Calculated properties

ilmenite O3SnZn, [0001] axis strained uniaxially by -2%; HSE06 hybrid DFT; lattice constant a: 5.324 Å; lattice parameter c: 13.86 Å; crystallographic density Dx: 6.799 g/cm^3; average nearest-neighbor distance ⟨dNN⟩: 2.033 Å; shortest O nearest-neighbour distance: 2.033 Å; longest O bond length in the first coordination shell: 2.295 Å; vs measured: unstrained O3SnZn (R-3): a = 5.284, c = 14.091 Å (powder, X-ray diffraction)
C2ClNO (space group P-1, #2), under 0.5 GPa pressure; HSE06+D3; lattice constant a: 4.017 Å; b-axis lattice constant: 6.731 Å; lattice parameter c: 6.752 Å; crystallographic density Dx: 1.697 g/cm^3; average nearest-neighbor distance ⟨dNN⟩: 1.280 Å; shortest C nearest-neighbour distance: 1.152 Å